| Crystal | Symmetry | Case | Theory | Result | experiment |
|---|---|---|---|---|---|
| cubic CsSnI₃ | Pm3̄m | - | PBEsol | density 4.582 g cm⁻³; average nearest-neighbor distance 3.313 Å; unit cell dimension a 6.119 Å; mean distance d_avg of the 6 nearest atoms from the Sn site 3.060 Å | a = 6.219 Å (α, cubic perovskite, high-temperature phase, stable above 426 K) |
| L10 NiFe | P4/mmm | - | PBEsol | density 8.822 g cm⁻³; average nearest-neighbor distance 2.474 Å; unit cell dimension a 2.474 Å; c lattice constant 3.524 Å; minimum nearest-neighbour distance for Ni 2.474 Å | a = 2.533, c = 3.582 Å (diffraction); NiFe (tetrataenite, P4/mmm): density = 8.275 g/cm³ (calculated from cell) |
| ordered Hf₀.₅Zr₀.₅ | R3̄m | at 3 gigapascals | PBEsol | density 10.50 g cm⁻³; average nearest-neighbor distance 3.112 Å; minimum nearest-neighbour distance for Zr 3.112 Å | - |
| CdBe4S5 | R3m | - | r²SCAN | density 3.132 g cm⁻³; average nearest-neighbor distance 2.136 Å; unit cell dimension a 3.553 Å; c lattice constant 44.92 Å; mean distance d_avg of the 4 nearest atoms from the Be site 2.146 Å | - |
| V₃Mn₃Si₂ | Pm | - | PBEsol | density 6.798 g cm⁻³; average nearest-neighbor distance 2.424 Å; unit cell dimension a 4.879 Å; cell length b 4.053 Å; c lattice constant 4.936 Å; β angle of the conventional unit cell 110.7 ° | - |
| Mo₄Cr₃N₇ | C2/m | - | PBEsol | density 8.126 g cm⁻³; average nearest-neighbor distance 2.053 Å; unit cell dimension a 9.794 Å; cell length b 4.141 Å; c lattice constant 6.548 Å; β angle of the conventional unit cell 101.0 ° | - |
| SbTaP₂Cl₂ | P6̄m2 | - | PBE+D3(BJ) | density 5.251 g cm⁻³; average nearest-neighbor distance 2.673 Å; unit cell dimension a 3.681 Å; c lattice constant 11.74 Å; mean distance d_avg of the 3 nearest atoms from the P site 2.443 Å | - |
| CsCl-type TiRu | - | -0.8% (110) biaxial strain | PBEsol | density 8.832 g cm⁻³; average nearest-neighbor distance 2.617 Å; shortest bond length from Ti to its first coordination sphere 2.617 Å; largest Ti–ligand distance in the first coordination shell 2.643 Å; strain component in the direction normal to (110) 0.693 % | - |